With MACE-MPA-0 (machine-learned potential), we obtain for KSc2TaO6 (space group P4mm, No. 99) a lowest optical phonon frequency at Γ (imaginary shown as negative) of -120.4 cm-1.
In experiments on Sr2InTaO6 (I4/m), a = 5.778, c = 8.193 Å (diffraction). Calculations on Sr2InTaO6 (space group I4/m, No. 87) with DFT-PBEsol yield a mass density of 7.047 g/cm3, an average nearest-neighbor distance of 2.119 Å, a cell parameter a of 5.693 Å, a cell parameter along the c axis of 8.245 Å and a mean In-site bond distance (CN = 6) of 2.144 Å.
With PET-OMAD-S (machine-learned potential), we obtain for tantalum carbide (space group P6_3/mmc, No. 194) a lowest optical phonon frequency at Γ (imaginary shown as negative) of 147.1 cm-1.
With PET-OMat-S+D3(BJ) (machine-learned potential), we obtain for As2Se3 (space group C2/m) (+2% biaxial strain in the (100) plane, other dimensions held) (remark: without LO-TO splitting) an ω_max(Γ) of 242 cm-1.
With PW91, we obtain for Sn2PtSe6 (space group P-3m1) (on the lattice of Sn2PtS6) a calculated band-gap energy of 0.00 eV.
With DFT-PBE, we obtain for Zn2NBr (space group P3m1) an atomic volume of 19.6 Å³/atom.
Calculations on Ga5P3As2 (space group R3m, No. 160) (-3% uniaxial strain along [1-100]) with DFT-PBE (remark: doubtful) yield a conduction-band effective mass of 0.17 mₑ.
Calculations on MnFeAlSb (space group P2_1, No. 4) with SevenNet-0 (machine-learned potential) yield a modulus of rigidity (Hill average) of 37.10 GPa and a Young's modulus (Voigt–Reuss–Hill average) of 99.16 GPa.
With DFT-PBE, we obtain for Rb2Pd3Te4 (space group Fddd, No. 70) (+3% uniaxial strain along [100]) an atomic volume of 33.5 Å³/atom.
With r2SCAN+D3(BJ)-ATM, we obtain for B1 potassium fluoride (-1% uniaxial strain along [001]) a strain-induced change in total energy of 0.476 meV/atom and a σ (uniaxial, tension positive) of -0.836 GPa.
Calculations on HfZr2TiO8 (space group C222) with DFT-r2SCAN yield an E_form of -3.68 eV/atom.
Experiment gives SrTiO3 (cubic perovskite, Pm-3m) a highest zone-centre phonon of 544 cm⁻¹ (single crystal, 300 K, infrared ellipsometry). Calculations on strontium titanate (space group P4mm, No. 99) with DFT-PBE (remark: without LO-TO splitting) yield an ω_max(Γ) of 544 cm-1.
With DFT-PBE, we obtain for LaVO2S (space group P4/mmm) (remark: not the ground state; doubtful) a largest local magnetic moment (spin contribution) of 1.298 Bohr magnetons.
Calculations on VPtS2Se2 (space group C2/m, No. 12) with DFT-r2SCAN yield a magnetization M of 0.20 μB/atom.
Calculations on AlGaF6 (space group R-3, No. 148) with DFT-PBE yield a cell parameter a of 5.067 Å, a cell parameter along the c axis of 12.95 Å, a mass density of 3.645 g/cm3, an average nearest-neighbor distance of 1.839 Å, a shortest Al–X distance (X in the first shell) of 1.828 Å and a distance from Al to its farthest first-shell neighbor of 1.828 Å.
Calculations on fcc lithium with DFT-PBEsol yield a DOS within ~0.2 eV of EF of 0.497 states/eV per atom and an average Fermi velocity of 7.961 10⁵ m/s.